Calculated properties

Calculations on HNi₃O₄ in Imma with r²SCAN+U yield a calculated direct gap Eg^dir of 1.33 eV.
With r²SCAN, we obtain for C₂Cl₅N in P2₁/m a calculated direct gap Eg^dir of 4.74 eV.
Calculations on ZnCN2 in Fdd2 with r²SCAN yield a calculated direct gap Eg^dir of 4.62 eV.
Calculations on BiP₂S₆Tl in P2₁ with HSE06 yield a calculated direct gap Eg^dir of 2.50 eV and a calculated band gap including spin-orbit coupling of 1.70 eV. Experiment gives it a band gap of 1.81 eV (optical).
With r²SCAN+U, we obtain for Fe₂O₁₂W₃ in Pbcn a calculated direct gap Eg^dir of 3.09 eV.
Calculations on F₄PbZn in I4₁/a with HSE06 yield a calculated direct gap Eg^dir of 5.98 eV.
With HSE06, we obtain for F₆PdZn in R3̄ a calculated direct gap Eg^dir of 3.92 eV.
Calculations on Rb2HgCl2F2 in I4/mmm with HSE06 yield a calculated direct gap Eg^dir of 4.72 eV.
Calculations on Li₂MgO₄Zr in I4̄m2 with r²SCAN yield a calculated direct gap Eg^dir of 3.86 eV.
Calculations on Cs₂F₆GaLi in P3̄m1 with HSE06 yield a calculated direct gap Eg^dir of 9.00 eV.
With HSE06, we obtain for LiO₆YZr₂ in Pmn2₁ a calculated direct gap Eg^dir of 5.52 eV.
Calculations on Cl₂TeZr in Pnma with HSE06 yield a calculated direct gap Eg^dir of 1.37 eV.
Calculations on Ba₂F₇Lu in P1̄ with HSE06 yield a calculated direct gap Eg^dir of 8.91 eV.
With r²SCAN+U, we obtain for LiO₄VY in P4/nmm a calculated direct gap Eg^dir of 1.37 eV.
With HSE06, we obtain for K2Si2O5 in I213 a calculated direct gap Eg^dir of 5.79 eV.
With HSE06, we obtain for Cl₆Li₃Sc in C2/m a calculated direct gap Eg^dir of 5.44 eV.
Calculations on Br₂MoO₂ in Cc with r²SCAN+rVV10 yield a calculated direct gap Eg^dir of 1.53 eV.
With PBE, we obtain for CdSeO3 in Pnma a calculated direct gap Eg^dir of 3.25 eV.
Calculations on Y2O2S in P63/mmc with HSE06 yield a calculated direct gap Eg^dir of 4.13 eV.
With HSE06, we obtain for AuCuI₄ in C2/c a calculated direct gap Eg^dir of 0.80 eV.
Calculations on IMoSe in F4̄3m with HSE06 yield a calculated direct gap Eg^dir of 1.88 eV.
Calculations on AgSeTl in Pnma with HSE06 yield a calculated direct gap Eg^dir of 1.23 eV.
Calculations on F₆KP in P3̄m1 with r²SCAN+rVV10 yield a calculated direct gap Eg^dir of 8.57 eV.
With r²SCAN+U+rVV10, we obtain for Br₆LiMnTi in P312 a calculated direct gap Eg^dir of 1.56 eV.